crystal & symmetry & case & experiment & method & atomic volume [Å³/atom] \\
\hline
MoCo$_{2}$ & Fd-3m, no. 227 & -0.75% uniaxial strain along [001] & - & MACE-MPA-0 (machine-learned potential) & 12.0 \\
SnSi6C7 & R3m & +1% biaxial strain in the (0001) plane & - & PET-OMat-S (machine-learned potential) & 11.5 \\
ordered K$_{0.5}$Li$_{0.5}$NbS$_{3}$ & R32, no. 155 & - & - & PBEsol & 20.5 \\
ordered Sc$_{0.75}$Al$_{0.25}$N & Cm, no. 8 & - & - & MACE-MPA-0 (machine-learned potential) & 12.6 \\
ordered Ge$_{0.75}$Si$_{0.25}$O$_{2}$ & Immm, no. 71 & - & - & SevenNet-0 (machine-learned potential) & 9.3 \\
MgHfZr$_{2}$ & Pmm2, no. 25 & - & - & PET-MAD-S 1.6 (machine-learned potential) & 22.5 \\
cubic perovskite cesium lead iodide & - & - & CsPbI3 (Pnma): volume 44.51 Å³/atom (295 K, diffraction) & PBE & 53.5 \\
CrReS6 & P4/m & - & - & PBE & 19.5 \\
CaCo$_{2}$B$_{2}$O$_{6}$ & I4cm, no. 108 & - & - & PBE+U & 11.1 \\
Ru$_{2}$CoNiSi$_{8}$ & R3m, no. 160 & at 8 GPa & - & MACE-MPA-0 (machine-learned potential) & 13.6 \\
simple cubic antimony & - & at 0.5 GPa & Sb (Pm-3m) at ambient pressure: volume 31.55 Å³/atom (diffraction) & PBEsol & 29.1 \\
GaAlNP & R3m, no. 160 & at 5 GPa & - & PBEsol & 14.5 \\
ScNb$_{2}$ & P6$_{3}$/mmc, no. 194 & - & - & MACE-MPA-0 (machine-learned potential) & 19.4 \\
ordered ThSbSe$_{0.5}$S$_{0.5}$ & P2$_{1}$/m, no. 11 & at 3 GPa & - & r2SCAN & 25.2 \\
HfZr$_{2}$SiO$_{8}$ & Pm, no. 6 & - & - & vdW-DF2 & 12.3 \\
ordered Si$_{0.5}$Sn$_{0.5}$ & R3m, no. 160 & - & - & PBEsol & 26.8 \\